Simulation summary

[r²SCAN] Th4Ni3Ir (Pmc21): calculated band gap = 0.00 eV
[r2SCAN+rVV10] ZnDy₃C (Pm-3m, #221): volume = 22.8 Å³ per atom
[PBE] Nb₂Zr₃Si₃C (P6₃/mcm, #193): formation energy = -0.88 eV per atom
[HSE06] bixbyite-type Sm₂O₃ (remark: 4f levels left out): calculated band gap = 5.28 eV [measured: band gap 5.0 eV (cubic)]
[PBEsol] hexagonal TaB₂, compare: mixture: volume in PBEsol = 9.03 Å³ per atom, formation energy in PBEsol = -0.716 eV per atom [measured: volume 8.90 Å³/atom (diffraction), formation enthalpy -209.2 kJ/mol (hexagonal, 298 K)]
[PBE] LiRh2SbO6 (P312): density = 5.52 g/cm³, energy above competing phases = 45 meV/atom, cohesive energy = 4.59 eV/atom
[r²SCAN] Ti₂SrOF₅ (I4mm, #107): calculated band gap = 0.00 eV
[r²SCAN] NiLiGe (F-43m, #216): volume = 14.2 Å³ per atom
[r2SCAN+U] CrNiIO₆ (P4₂nm, #102): calculated band gap = 1.77 eV
[PBE] Na2MnTeO6 (P21/c): formation energy = -1.39 eV per atom
[r²SCAN] ZnNaH₃ (C2/c, #15): net magnetic moment = 0.00 μB per atom
[PBE] Pd₄Ge (I4/m, #87): bulk modulus = 153 GPa